With r2SCAN+rVV10, we obtain for KBaMn3As3 (space group P4/nmm) a volume of 23 Å³/atom.

With r²SCAN, we obtain for Nb4BS4 (space group I4/mcm, tetragonal) a density of 3.56 g/cm³, an energy above competing phases of 184 meV/atom, a cohesive energy of 5.88 eV/atom and a states at Fermi level of 0.21 per eV per atom.

With HSE06 with spin-orbit coupling, we obtain for SrPb2S3 (space group C2/m, monoclinic) an excess of the least direct gap over the band gap by HSE06 with spin-orbit coupling of 0.00 eV and a narrowing of HSE06's band gap by spin-orbit coupling of 0.50 eV.

With PBE0, we obtain for weberite-type Sm3TaO7 (space group Cmcm, orthorhombic) a formation energy of -3.5 eV/atom.

Calculations on the (2-1-11) face of NaLuF4 (space group P3, trigonal) with r²SCAN yield a surface energy of 0.8 J/m2.

Calculations on Cr3ZnN (space group P-4m2, tetragonal) with r²SCAN yield a bulk modulus of 129 GPa.

With r2SCAN+rVV10, we obtain for HfNbS4 (space group P2/m, monoclinic) a magnetic moment of 0.0 μB/atom.

Calculations on Y3Bi13O24 (space group R3, rhombohedral) with r²SCAN yield a magnetic moment of 0.0 μB/atom.

With r2SCAN, averaged at 300 K, we obtain for hexagonal Y2O2S (space group P-3m1, trigonal) a mean hole mass of 1.14 mₑ.

With r²SCAN, we obtain for a neutral N vacancy in NiMn3Mo2N6 (space group R3m) (N-rich) a formation energy of 0.5 eV.

Calculations on TaW2Si6 (space group C222, orthorhombic) with r2SCAN+rVV10 yield a volume of 14 Å³/atom.

With r²SCAN, we obtain for K3TlNbO3F3 (space group R3c) an electronic permittivity by r2SCAN of 2.76.

With r²SCAN, we obtain for Zr12TlInC6Te4 (space group P-6, hexagonal) a density of 7.55 g/cm³, a cohesive energy of 6.25 eV/atom and a states at Fermi level of 0.254 per eV per atom.

Calculations on Tl4WO5 (space group I4, tetragonal) with r²SCAN yield a formation energy of -1.4 eV/atom.

With r2SCAN+rVV10, we obtain for the (101) face of RbAg2NbS4 (space group I222, orthorhombic) a surface energy of 0.3 J/m2.

Calculations on LaCuOSe (space group P4/nmm, tetragonal) with r²SCAN yield a density of 6.81 g/cm³, an energy above competing phases of -41 meV/atom and a cohesive energy of 5.52 eV/atom.

With r2SCAN+rVV10, we obtain for Ga2S3 (space group P21, monoclinic) a volume of 24 Å³/atom. In experiments on Ga2S3 (Cc), the volume is 21.34 Å³/atom (294 K, diffraction).

Calculations on NaLi2Ge3SeS5 (space group P-1, triclinic) with HSEsol yield a formation energy of -0.8 eV/atom.

With r2SCAN+D4, we obtain for ThSi2N2 (space group P-3m1, trigonal) a density of 6.34 g/cm³ and an energy above competing phases of 136 meV/atom.

With r²SCAN, we obtain for YB3O6 (space group P63/mmc, hexagonal) a magnetic moment of 0.0 μB/atom.

With r2SCAN+rVV10, we obtain for MoTeSe (space group P-6m2, hexagonal) a volume of 23 Å³/atom.

With HSE06, we obtain for chalcopyrite GaAs0.5P0.5 (space group I-42d, tetragonal) a computed least direct gap of 2.05 eV. Experimentally, GaAs0.5P0.5 (alloy, F-43m) has a smallest direct gap of 2.04 eV (polycrystal, 1e+17 carriers per cm³, 300 K, electroreflectance).

With r²SCAN, we obtain for the (211) face of Nb3Ru (space group Fm-3m, cubic) a surface energy of 2.7 J/m2.

With r²SCAN, we obtain for Ir3O7 (space group P-1) (remark: the magnetic order is undecided) a largest atomic moment of 0.22 μB, a magnetisation of 0.06 T, a size of the spin polarisation at Fermi level of 22 % and a lead of parallel spins over the best other order of 5 meV per magnetic atom.